Calculated properties

ZnSiN2 (space group P-6m2) | vdW-DF | lowest Γ-point phonon frequency excluding acoustic modes (imaginary reported as negative) -257.8 cm^-1
GeSiO4 (space group I-4), +1% uniaxial strain along [001] | GGA-PBEsol | unit cell dimension a 4.971 Å | unit cell dimension c 7.523 Å | crystallographic density D_x 2.942 g/cc | ⟨d_NN⟩ 1.650 Å | shortest Si–neighbor distance in the first coordination shell 1.631 Å | largest Si–ligand distance in the first coordination shell 1.631 Å
rock-salt AgBr (space group Fm-3m) | GGA-PBE | average volume per atom 25 Å³ per atom; vs observed: volume 24.07 Å³/atom (diffraction)
TaRuCN (space group P3m1) | SevenNet-0 (machine-learned potential) (remark: doubtful: it relaxed to a cell whose proportions differ from the given one's by over 8%) | E_f -0.2 eV per atom
AlB3N4 (space group P-4m2), +3% biaxial strain in the (110) plane | PBE0@PBE | calculated direct gap E_g,dir 5.553 eV
NaVS₂ (space group C2/m), biaxially strained by +4.5% in the (001) plane | GGA-PBEsol | maximum spin magnetic moment on a single atom 1.669 μ_B | elastic strain energy 22.57 meV per atom | mean in-plane stress σ_∥ (positive = tensile) 4.328 GPa
SnCO₄ (space group Cc) | LAK (remark: doubtful) | hole effective mass m_h* harmonically averaged over directions 5.438 mₑ
Nb₂WCrN₄ (space group Amm2), biaxially strained by -2% in the (001) plane | PET-OMat-S (machine-learned potential) | average volume per atom 10 Å³ per atom
In₂AlAs₂Sb (space group P3m1), biaxially strained by -0.8% in the (0001) plane | GGA-PBEsol | lowest Γ-point phonon frequency excluding acoustic modes (imaginary reported as negative) 30.37 cm^-1
Cd₂SnSiO₆ (space group R3), biaxially strained by -1.2% in the (101̄0) plane | AM05 | calculated E_g 1.7 eV
ordered Sn₀.₅Si₀.₅O₂ (space group Ima2) | GGA-PBE | unit cell dimension a 5.570 Å | cell length b 9.522 Å | unit cell dimension c 10.84 Å | crystallographic density D_x 2.435 g/cc | ⟨d_NN⟩ 1.731 Å
Cs2Ni3P2I2 (space group Fmm2) | LDA | calculated E_g 1.0 eV
La₂MgGe₃Si₃ (space group Amm2) | GGA-PBEsol | mean density of states in a window of roughly ±0.2 eV centred on E_F 0.326 states/eV per atom
RbTaO₃ (space group Pm3̄m) | HSE06 | calculated direct gap E_g,dir 3.791 eV
CSi₇ (space group Pm) | GGA-PBEsol | E_f 0.2 eV per atom
HfMoS₄ (space group P6̄m2) | optB88-vdW (remark: doubtful) | mean density of states in a window of roughly ±0.2 eV centred on E_F 0.134 states/eV per atom